Computed values

Calculations on GaGeInO₄ (R3m) with DFT-r2SCAN yield a reciprocal of the direction-averaged inverse hole effective mass of 4.536 m0.

With DFT-r2SCAN, we obtain for rock-salt SnS (Fm3̄m) a volume of 24 A^3/atom. In the lab, it shows a volume of 24.39 Å³/atom (diffraction).

With DFT (LDA), we obtain for ScSbSe2Te (R3m) (+1.5% uniaxial strain along [1-100]) (remark: doubtful) an effective mass of electrons of 0.50 m0.

With DFT-r2SCAN, we obtain for B₂PN (P4̄m2) (ε_biax = -2.4% in the (001) plane, all other strains zero) (remark: without LO-TO splitting) a highest Γ-point phonon frequency of 959 cm⁻¹.

Calculations on W3MoSe8 (Imm2) with rev-vdW-DF2 yield a calculated minimum vertical band gap of 1.199 eV.

With DFT-r2SCAN, we obtain for xenotime YPO4 (I41/amd) (+4.5% shear strain between [100] and [001]) an elastic strain energy of 5.824 meV atom⁻¹ and a shear stress of 3.457 GPa.

Calculations on Ni₂Cu₃Al (Pm) ((001) biaxial strain, ε = -2.4%) with DFT-PBE yield a longest center-to-vertex distance in the Ni coordination polyhedron of 2.641 Å and a strain perpendicular to the (001) plane of 1.699 %.

With MACE-MPA-0 (machine-learned potential), we obtain for GaAlNAs (P3m1) (+2.4% uniaxial strain along [11-20], other dimensions held) an elastic strain energy of 3.897 meV atom⁻¹ and a σ (uniaxial, tension positive) of 3.192 GPa.

Calculations on MnFe₂Co₃ (Cmmm) with DFT-r2SCAN yield a total magnetic moment per atom of 2.3 μB/atom.

With PET-OMat-S+D3(BJ) (machine-learned potential), we obtain for 1T-SnSSe ((0001) biaxial strain, ε = +1.6%) an elastic strain energy of 3.540 meV atom⁻¹ and an average in-plane stress (tensile positive) of 1.398 GPa.

With DFT-PBEsol, we obtain for NaCl-type NaBr ((001) biaxial strain, ε = -3.6%) a volume of 25 A^3/atom. In the lab, unstrained NaBr (Fm-3m) shows a volume of 26.64 Å³/atom (diffraction).

With DFT-PBEsol, we obtain for SrRu₂HfO₆ (Fm3̄m) a ρ of 8.105 g/cc, a mean nearest-neighbour distance of 2.093 Å, a lattice parameter along the a axis of 7.733 Å and a ⟨dNN⟩ (Hf site, 12-fold coordination) of 2.734 Å.